Within r2SCAN+rVV10, AlO6ScY2 [P-6m2] is found to have a direction-averaged hole mass mh (harmonic mean) of 1.466 m_0, a Voigt–Reuss–Hill shear modulus of 79.68 GPa, a Young's modulus (Voigt–Reuss–Hill average) of 207.9 GPa, an elastic tensor component C11 of 265.4 GPa and an elastic tensor component C12 of 136.3 GPa.
Within PBE, FeGa8Lu2 [P4/mmm] is found to have an average volume per atom of 17.7 A^3/atom.
Ge7Si [P-43m] was studied in LDA, where its average volume per atom equals 21.5 A^3/atom.
O4VW [Pnc2] was studied in SevenNet-0 (machine-learned potential), where its Voigt–Reuss–Hill shear modulus equals 40.31 GPa, its Young's modulus (Voigt–Reuss–Hill average) equals 112.0 GPa, its VRH Poisson's ratio equals 0.389, its longitudinal wave speed cL in a polycrystal equals 5.554 km s⁻¹, its polycrystalline shear wave velocity equals 2.363 km s⁻¹ and its ΘD (elastic) equals 352.8 K.
NbTa5 [Pmmm] was studied in PBE, where its average volume per atom equals 18.6 A^3/atom.
Within PBE, Ag2Na [Fd-3m] (at p = 2.5 GPa) is found to have a N(E) within ~0.2 eV of EF of 0.279 states/eV per atom.
nickel monosilicide (NiSi) [Pmmn] was studied in LDA (remark: doubtful: it includes the strain energy of another functional's geometry), where its heat of formation equals -0.57 eV atom⁻¹. As measured, NiSi (Pnma) has a formation enthalpy of -0.464 eV/atom (298 K).
silicon carbide (SiC) [R-3m] was studied in AM05, where its average volume per atom equals 11.1 A^3/atom. Experimentally, SiC (R3m) has a volume of 10.33 Å³/atom (diffraction).
FeO2Sr [P4/mmm] was studied in PET-OMat-S (machine-learned potential) (remark: without LO-TO splitting), where its maximum zone-center phonon frequency (no LO-TO splitting) equals 449 1/cm.
AgF12Fe3Rb2 [C2/m] was studied in PBE+U, where its average volume per atom equals 16.7 A^3/atom.
Within MACE-MPA-0 (machine-learned potential), C3Ge2PbSi4 [P3m1] is found to have a bulk modulus B of 74 GPa.
Within rSCAN, chromium sulfide bromide (CrSBr) [Pmmn] (uniaxial strain ε = -0.8% along [001]) is found to have a largest single-site spin moment (m_max) of 2.876 Bohr magnetons. Experimentally, unstrained CrSBr (orthorhombic FeOCl-type, Pmmn) has an ordered moment of 3.09 μB (for Cr, 1.8 K, neutron powder diffraction).
Within r2SCAN, Al2Ga [P-3m1] (+2.4% (0001) biaxial strain) is found to have a N(E) within ~0.2 eV of EF of 0.348 states/eV per atom and an average Fermi velocity of 14.52 10⁵ m/s.
1T-tin disulfide (-1% (0001) biaxial strain) was studied in LDA, where its strain energy equals 2.189 meV atom⁻¹ and its mean in-plane stress σ∥ (positive = tensile) equals -1.589 GPa.
Within PBEsol, GaPRu2 [P21] (uniaxial strain ε = -1% along [001]) is found to have a distance from ruthenium to the furthest atom in its first coordination sphere of 2.511 Å and an average lateral strain of 0.362 %.
Pb5S4Se [R-3m] (uniaxial strain ε = +0.8% along [1-100]) was studied in PBE, where its calculated VBM–CBM gap equals 0.43 eV.